DFT results

Crystal, Symmetry, System, Functional, Result, lab value
Ba1 Cu1 F1 Se1, P4/nmm, -, DD-RSH-CAM with spin-orbit coupling, theoretical VBM–CBM gap 3.39 eV, "band gap = 3.0 eV (P4/nmm, 298 K, bulk, undoped)"
magnesium tetraphosphide, C2/c, -, r²SCAN+rVV10, cell volume per atom 19.4 Å^3/atom, MgP4 (P21/c): volume = 19.46 Å³/atom (diffraction)
F6 Ni1 Pb1, R-3, -, r²SCAN+U, ΔE_f -2.19 eV atom⁻¹, -
V3O5, Cc, transition: Néel, "r²SCAN+U fit to orders, Monte Carlo", T_N from exchange constants fitted to spin-configuration energies 162 K, V3O5 (P2/c): Néel temperature = 75 K
H2 Mg1 O4 Si1, Pm, -, HSE06, theoretical VBM–CBM gap 7.02 eV, -
fluorite neptunia, -, -, r2SCAN, magnetization M 1.00 Bohr magnetons per atom, -
cadmium hexafluorozirconate, Fm-3m, -, r2SCAN, ΔE_f -3.44 eV atom⁻¹, -
Ir1 S1 Si1, P21/c, -, r²SCAN+rVV10, mass per unit volume 8.83 g cm⁻³; energy relative to competing phases -35 meV per atom; cohesive energy E_c 5.89 eV atom⁻¹, -
SrCrSb, Pnma, -, r2SCAN, ΔE_f -0.67 eV atom⁻¹, -
Ag1 Ca1 Sr1, Cmcm, -, r2SCAN, mass per unit volume 3.64 g cm⁻³; energy relative to competing phases 27 meV per atom; cohesive energy E_c 2.44 eV atom⁻¹; N(E_F) 0.80 per eV per atom, -
As2 S2 Sm1 Th1, Pmma, -, PBE, cell volume per atom 22.2 Å^3/atom, -
Cl2 Cr1 Cs4 P2, C2/m, -, r²SCAN+rVV10, mass per unit volume 3.64 g cm⁻³; energy relative to competing phases 71 meV per atom; cohesive energy E_c 3.11 eV atom⁻¹; N(E_F) 0.24 per eV per atom, -